DFT results

With PBE+D3(BJ), we obtain for zinc-blende CdSe [F-43m] a theoretical widest band gap in the vicinity of the Fermi level of 0.552 eV and a theoretical occupied-unoccupied gap of 0.552 eV. When it is measured, the band gap is 1.7 eV (sphalerite, 300 K, direct).
Calculations on ordered Si<sub>0.5</sub>Ge<sub>0.5</sub> [Iba2, No. 45] with PBE yield an average distance from Ge to its 4 nearest neighbors of 2.463 Å.
With PET-OMAD-S (machine-learned potential), we obtain for SnSi<sub>5</sub>C<sub>3</sub>Ge<sub>3</sub> [Pm, No. 6] a formation energy of 0.3 eV/atom.
Calculations on the ordered Ge<sub>0.5</sub>Si<sub>0.5</sub>O<sub>2</sub>(100) surface [Cmmm, No. 65] (film 9.2 angstroms in thickness) with HSE06@PBE yield a theoretical bandgap of 4.2 eV.
Calculations on the BNbO<sub>4</sub>(110) surface [I4<sub>1</sub>/amd, No. 141] (film 6.7 angstroms in thickness) with PW91 yield an E<sub>vac</sub> − E<sub>CBM</sub> of 5.2 eV.
Calculations on HfMn3Fe3SiGe5 [P2] with PBEsol yield a magnetic moment per atom of 0.7 Bohr magnetons per atom.
Calculations on the γ′-Cu<sub>3</sub>Al(001) surface (film 9.1 angstroms in thickness) with EAM (force field) yield a γ<sub>surf</sub> of 1.3 J/m^2.
Calculations on alpha-cristobalite GeO2 [P41212] with MACE-MPA-0 (machine-learned potential) yield a volume per atom of 16 Å3/atom. In experiments on GeO2 (P42/mnm), the volume is 9.26 Å³/atom (diffraction).
Calculations on a neutral Pt vacancy in PtCoO2 [R-3m] (28-atom cell) with PBE (remark: doubtful) yield a net spin magnetic moment per cell of 0.617 μ_B.
Calculations on ordered W<sub>0.5</sub>Mo<sub>0.5</sub>Te<sub>2</sub> [P2<sub>1</sub>/m, No. 11] with PBE+D3(BJ) yield a volume per atom of 24 Å3/atom.
With LDA, we obtain for the ordered In<sub>0.5</sub>Al<sub>0.5</sub>N(100) surface [Pmn2<sub>1</sub>, No. 31] (film 6.6 angstroms in thickness) a valence band maximum below the vacuum level of 5.9 eV.
With PBEsol, we obtain for the (100) surface of Li4Mg [C2/m] (20.5 Å film) an average nearest-neighbor distance ⟨d<sub>NN</sub>⟩ of 2.874 Å, a slab thickness between the outermost nuclei of 19.05 Å and a shortest interatomic distance of 2.788 Å.
With PBEsol, we obtain for HfSn<sub>2</sub>GeO<sub>8</sub> [P2/m, No. 10] a formation energy of -2.2 eV/atom.
With r2SCAN+D3(BJ), we obtain for a neutral Cu vacancy defect in AgCuIn<sub>4</sub> [I422, No. 97] (24-atom supercell, referenced to the pure elements) an E<sub>form</sub> of 0.3 eV.
With r2SCAN, we obtain for the PtSeTe(11-20) surface [P3m1, No. 156] (film 9.8 angstroms in thickness) a work function Φ of 4.8 eV.
With LDA, we obtain for Bi<sub>4</sub>SeS<sub>3</sub>I<sub>4</sub> [Pm, No. 6] a formation energy of -0.6 eV/atom.
Calculations on a slab cut parallel to the (110) plane of cadmium sulfide (CdS) (around 15 Å in thickness) with HSE06@PBE yield a theoretical minimum direct energy gap of 2.250 eV.
With PBE, we obtain for the NbRuCoAl(110) surface [P4mm, No. 99] (film 8.7 angstroms in thickness) (remark: doubtful: it includes the strain energy of another functional's geometry) a γ<sub>surf</sub> of 1.7 J/m^2.
Calculations on Sc<sub>4</sub>AlInN<sub>6</sub> [C2/m, No. 12] with PET-OMAD-S+D3(BJ) (machine-learned potential) yield a bulk modulus B<sub>0</sub> of 209 GPa.
With PBEsol, we obtain for the PbLi<sub>2</sub>Sn(110) surface [Fm-3m, No. 225] (film 7.4 angstroms in thickness) a γ<sub>surf</sub> of 0.6 J/m^2.
Calculations on the AuAsTe<sub>2</sub>(11-20) surface [P3m1, No. 156] (film 4.7 angstroms in thickness) with PBEsol yield an E<sub>vac</sub> − E<sub>CBM</sub> of 4.7 eV.
Calculations on the In<sub>2</sub>AlP<sub>3</sub>(010) surface [Cc, No. 9] (film 7.0 angstroms in thickness) with LDA yield a γ<sub>surf</sub> of 0.8 J/m^2.
Calculations on the ordered Rb<sub>0.5</sub>K<sub>0.5</sub>Cl(11-20) surface [R-3m, No. 166] (film 6.8 angstroms in thickness) with PBEsol yield an average nearest-neighbor distance ⟨d<sub>NN</sub>⟩ of 3.109 Å, a slab thickness between the outermost nuclei of 4.516 Å and a shortest interatomic distance of 3.059 Å.
With LDA, we obtain for Mg replacing Si (next to 1 Ge and 3 Si) in ordered Ge<sub>0.25</sub>Si<sub>0.75</sub> [P3m1, No. 156] (1 of 27 replaced) a theoretical widest band gap in the vicinity of the Fermi level of 0.222 eV and a theoretical occupied-unoccupied gap of 0.000 eV.